DFT results

Compound & Space group & Case & Method & Remark & Magnetic moment [μB/atom] & expt. \\
\hline
Ta$_2$VMnCo$_2$ & #12 & - & PBEsol+SOC & - & 0.23 & - \\
hexagonal MnCoGe & - & (10$\bar{1}$0) in-plane biaxial strain of +2.4% & r²SCAN & - & 1.47 & unstrained MnCoGe (Ni2In type, P63/mmc): saturation moment per atom 0.92 μB (approximate) \\
anti-ThCr2Si2-type Er2BiO2 & I4/mmm & - & PBEsol & - & 1.13 & - \\
Sr$_2$CrNbO$_6$ & #12 & +2% axial strain in the [010] direction & CAM-B3LYP & not the ground state & 0.30 & - \\
CrPt$_4$Pd & #47 & - & PBEsol & - & 0.20 & - \\
MoTeS$_4$ & #10 & (100) in-plane biaxial strain of +1% & OFR2 & - & 0.33 & - \\
Ni3Pd & Fmmm & - & PBEsol+SOC & - & 0.57 & Ni0.75Pd0.25 (alloy, Fm-3m): saturation moment per atom 0.59 μB \\
CrW$_2$Ni$_9$ & #164 & - & r²SCAN & - & 0.50 & - \\
Co$_7$Al & #225 & -0.75% axial strain in the [001] direction & PBEsol & - & 1.20 & - \\
Cs$_2$MnF$_2$Cl$_4$ & #139 & - & PBEsol+U & - & 0.33 & - \\
La2FeAlO6 & I4/m & -1.5% biaxial strain in the (001) plane & HISS & not the ground state & 0.50 & - \\
1T-manganese diselenide & #164 & - & PBEsol+SOC & - & 0.97 & MnSe2 (P-3m1): saturation moment per atom 1.3 μB (monolayer, film, approximate, MBE-grown on GaSe-seeded GaAs) \\